| formula | space group | system | expt. | method | remark | result |
|---|---|---|---|---|---|---|
| indium monoselenide (InSe) | P-1 | - | InSe (phase not stated): density = 5.55 g/cm³ | rVV10 | - | unit-cell parameter a 4.213 Å; b-axis lattice constant 4.716 Å; c-axis length 6.352 Å; ρ_calc 5.767 g/cm^3; mean nearest-neighbor separation 2.733 Å; average bond length from Se to its 3 closest atoms 2.747 Å |
| bismuth tungstate (Bi2WO6) | Aea2 | uniaxial strain ε = -1.5% along [010] | unstrained Bi2WO6 (orthorhombic Aurivillius, Pca21): highest zone-centre phonon = 816 cm⁻¹ (powder, 300 K, Raman) | GGA-PBEsol | without LO-TO splitting | highest Γ-point phonon frequency 969 cm⁻¹ |